PBE predicts that PtRhCu2 (space group I4/mmm, tetragonal) (in the unit cell of Ru2RhPt) has an average DOS within approximately ±0.2 eV of the Fermi level of 1.514 states/eV per atom and a ⟨v_F⟩ of 2.555 10⁵ m/s. PBE gives WVZrC2 (space group R3m, rhombohedral) an enthalpy of formation of -0.40 eV atom⁻¹. PBE gives AgYSb2 (space group P4/nmm, tetragonal) a mean atomic volume of 24.6 Å³ per atom. PBE predicts that half-Heusler HfPtGe (space group F-43m) (+2.4% uniaxial strain along [001], other dimensions held) has a directionally averaged hole effective mass (harmonic mean) of 0.298 m_e. PET-OMAD-S (machine-learned potential) predicts that rock salt SrSe (space group Fm-3m, cubic) (+1.5% uniaxial strain parallel to [001]) has a mean atomic volume of 30.1 Å³ per atom. In experiments on unstrained SrSe (Fm-3m), the volume is 30.23 Å³/atom (diffraction). PET-OMAD-S (machine-learned potential) gives ScCu2Si2 (space group I4/mmm) (remark: without LO-TO splitting) a highest phonon wavenumber at q = 0 (without LO–TO splitting) of 519 cm-1. PET-OMat-S+D3(BJ) (machine-learned potential) gives Al2GaSbP2 (space group P3m1, trigonal) a mean atomic volume of 22.9 Å³ per atom. AM05 gives NiLuSb (space group F-43m, cubic) (in the unit cell of TiNiSb) a largest on-site spin moment of 0.000 μB. PET-OMat-S+D3(BJ) (machine-learned potential) gives cubic BaF2 (space group Fm-3m) a mean phonon thermal conductivity κ_ph at a temperature of 300 K of 6.920 W m-1 K-1 and a mean phonon thermal conductivity κ_ph at 300 K, excluding phonon-isotope scattering of 6.936 W m-1 K-1. Measurements on it find a thermal conductivity of 11.72 W/(m K) (fluorite, single crystal, 286 K). rev-vdW-DF2 predicts that LaAgSb2 (space group P4/nmm) has a calculated band gap E_g of 0.00 eV. Experiment gives it a band gap of 0 eV (a metal, no gap). Stillinger-Weber (force field) predicts that zinc blende ZnTe ((001) biaxial strain, ε = -0.5%) has a mean atomic volume of 28.3 Å³ per atom. Measurements on unstrained ZnTe (F-43m) find a volume of 28.22 Å³/atom (diffraction). HSE06@PBE predicts that MgC2 (space group I4/mmm, tetragonal) has a calculated band gap E_g of 2.78 eV. PET-OMAD-S (machine-learned potential) gives CaNi2Si2 (space group I4/mmm) (remark: without LO-TO splitting) a highest phonon wavenumber at q = 0 (without LO–TO splitting) of 357 cm-1. r2SCAN gives Ga2InPSb2 (space group I-4m2, tetragonal) a mean atomic volume of 27.7 Å³ per atom. PBEsol predicts that CuAu-ordered GaAlN2 (space group P-4m2) has a bulk modulus K of 195 GPa. BLYP gives GaLi (space group Fd-3m, cubic) a mean atomic volume of 16.3 Å³ per atom. As measured, it has a volume of 14.54 Å³/atom (diffraction).